Computed values

compound; symmetry; case; theory; remark; result; measured
β-indium(II) selenide; -; under uniaxial strain of -1% in the [0001] direction; r2SCAN+D3(BJ); -; "energy difference ΔE with respect to the unstrained lattice 0.293 meV atom⁻¹; tension-positive uniaxial stress -0.325 GPa"; -
orthorhombic rhodium monogermanide (RhGe); Pnma; under +2.25% shear between [010] and [001]; DFT (LDA); -; mean density of states in a window of roughly ±0.2 eV centred on EF 0.481 states/eV per atom; -
Cd3S2Te; Cm; +1.5% biaxial strain in the (001) plane; evGW@r2SCAN; -; theoretical direct band gap 1.602 eV; -
rhombohedral lanthanum chromium selenide LaCr4Se8; R-3m; ferromagnetic order; DFT-HSE06; -; largest single-site spin moment (m_max) 3.179 Bohr magnetons; -
tetragonal B4P3As; I-42m; under uniaxial strain of -2% in the [001] direction; EV93; doubtful; "average high-frequency dielectric constant 9.268; n∞ (orientational average) 3.044"; -
monoclinic Zn2HgBeS3Se; Cm; -; DFT-HSE06; -; formation energy from the elements -0.73 eV atom⁻¹; -
orthorhombic Nb2Ru5Ni intermetallic; Pmmm; -; PET-OMat-S (machine-learned potential); -; formation energy from the elements -0.14 eV atom⁻¹; -
monoclinic La3Li2Ga2 intermetallic; C2/m; fixed La3Cu2Ga2 cell; DFT-HSE06; -; theoretical bandgap 0.00 eV; -
zinc diiodide (ZnI2); -; sheet; HSE06@PBE; -; ionization potential (IP) 6.56 eV; -
monoclinic hafnium vanadium oxide HfVO4; C2/m; -; PET-OMat-S (machine-learned potential); -; "modulus of rigidity (Hill average) 52.25 GPa; Young's modulus (Voigt–Reuss–Hill average) 140.7 GPa; Poisson's ratio νH in the Hill approximation 0.346; vL (polycrystal) 6.049 km s⁻¹; transverse acoustic velocity vT in polycrystalline form 2.936 km s⁻¹; elastic-constant Debye temperature TD 413.6 K"; -
hexagonal dilithium peroxide; -; biaxially strained by -3% in the (10-10) plane; DFT-HSE06; -; "theoretical direct band gap 4.843 eV; energy difference ΔE with respect to the unstrained lattice 9.553 meV atom⁻¹; ⟨σ∥⟩ (tension positive) -6.229 GPa"; unstrained LiO (P63/mmc): optical gap 3.0 eV (powder, 295 K, UV/Vis diffuse reflectance)
Pt2CuAl; P2/m; -; DFT-r2SCAN; -; "mean density of states in a window of roughly ±0.2 eV centred on EF 0.463 states/eV per atom; average vF 5.371 10⁵ m/s"; -